First-principles data

Zr3TiN4O2 (Cm)
functional: DFT (PBEsol)
remark: doubtful: the cell and its end members may not have kept one structure
mixing energy relative to Ti₂N₂O and Zr₂N₂O in the C2/m structure: -8.857 meV/atom

ZnGaSnBi₂Sb (Imm2)
functional: AM05
remark: doubtful
D(E) averaged from about 0.4 eV below to about 0.4 eV above EF: 0.168 states/eV per atom

rutile-type tungsten dioxide
functional: SG4
average volume per atom: 11.0 A^3/atom
observed: WO2 (P21/c): volume 11.09 Å³/atom (diffraction)

V₂AlZn₅ (C222)
functional: DFT-LDA
D(E) averaged from about 0.2 eV below to about 0.2 eV above EF: 0.998 states/eV per atom
DOS spin polarization near EF: 6.82 %
largest single-site spin moment (m_max): 1.393 μ_B